PaWBeB (space group P2₁2₁2₁, No. 19) / PBEsol / spin polarisation of the current, negative for the minority spin 0.0 %
Rh₂ZnH₂ (space group I4/mmm, No. 139) / r2SCAN / formation energy -0.12 eV per atom
Pt₂Te₃ (space group R3̄m, No. 166) / r²SCAN+rVV10 / volume 24.0 Å³ per atom [lab value: volume 23.54 Å³/atom (diffraction)]
LiAgAs2Te4 (space group P21/m) / r²SCAN+rVV10 / formation energy -0.16 eV per atom